Within PBEsol, orthorhombic SnMgPAs (I2_12_12_1) is found to have a mean atomic volume of 26.1 Å^3/atom.

hexagonal scandium selenide Sc2Se (P6_3mc) was studied in HSE06, where its mean atomic volume equals 22.5 Å^3/atom.

AlB2-type MgB2 (P6/mmm) was studied in MACE-MPA-0 (machine-learned potential), where its mean atomic volume equals 9.5 Å^3/atom. When MgB2 (P6/mmm) is measured, the volume is 9.68 Å³/atom (diffraction).

tetragonal intermetallic MgPtGa3 (I4mm) was studied in HSE12s, where its mean atomic volume equals 17.9 Å^3/atom.

Within r2SCAN, orthorhombic intermetallic Mg3ZrSc2Pd6 (Immm) is found to have a mean atomic volume of 17.0 Å^3/atom.

Within r2SCAN, monoclinic Pb2BaBr5Cl (Cm) is found to have a mean atomic volume of 36.5 Å^3/atom.

Within HSE06, tetragonal calcium magnesium sulfide CaMgS2 (P4/mmm) ((001)-plane biaxial strain: +3.6%) is found to have a mean atomic volume of 21.7 Å^3/atom.

tetragonal ordered CsBa0.25Sr0.75Bi (I-42m) was studied in r2SCAN, where its mean atomic volume equals 51.9 Å^3/atom.

Within HSE06, orthorhombic intermetallic Mn3Co4Ru2Bi3 (Imm2) is found to have a mean atomic volume of 15.9 Å^3/atom.

tetragonal ordered Mg0.75Zn0.25ZrBi (I4mm) was studied in PBEsol, where its mean atomic volume equals 23.5 Å^3/atom.

Within LDA, MgZnTe2 (Pmn21) is found to have a mean atomic volume of 30.3 Å^3/atom.

Within r2SCAN, monoclinic tungsten vanadium nitride WV2N (C2/m) is found to have a mean atomic volume of 11.8 Å^3/atom.

orthorhombic ordered Cs0.2Rb0.8I (Immm) was studied in PBEsol, where its mean atomic volume equals 50.0 Å^3/atom.

Within OFR2, tetragonal strontium mercury silicide SrHg2Si2 (I4/mmm) is found to have a mean atomic volume of 23.0 Å^3/atom.

Within rVV10, trigonal ZrSnSe3Te (P3m1) is found to have a mean atomic volume of 28.0 Å^3/atom.

monoclinic ordered GaSe0.75S0.25 (Cm) was studied in rVV10, where its mean atomic volume equals 24.8 Å^3/atom.

Within PBEsol, orthorhombic intermetallic ZnGa3Y4 (Imm2) is found to have a mean atomic volume of 22.8 Å^3/atom.

tetragonal magnesium copper phosphide MgCuP (P4/nmm) was studied in PET-OMAD-S (machine-learned potential), where its mean atomic volume equals 14.8 Å^3/atom.

Within PET-MAD-S 1.6 (machine-learned potential), orthorhombic ordered Zn0.5Cd0.5Cl2 (P222_1) is found to have a mean atomic volume of 27.8 Å^3/atom.

Within vdW-DF3-opt2, monoclinic hafnium tantalum nitride Hf2TaN3 (C2/m) is found to have a mean atomic volume of 11.2 Å^3/atom.

cubic intermetallic Au3In (Pm-3m) was studied in SevenNet-0 (machine-learned potential), where its mean atomic volume equals 19.1 Å^3/atom. Measurements on Au3In (Pmmn) find a volume of 17.98 Å³/atom (diffraction).

Within PET-OMat-S (machine-learned potential), trigonal ordered ZnS0.5Te0.5 (P3m1) is found to have a mean atomic volume of 24.8 Å^3/atom.

Ta2W3Ru4 (P-3m1) was studied in r2SCAN, where its mean atomic volume equals 15.5 Å^3/atom.

Within PET-MAD-S 1.6 (machine-learned potential), trigonal magnesium cadmium sulfide MgCd2S3 (P-3m1) is found to have a mean atomic volume of 19.4 Å^3/atom.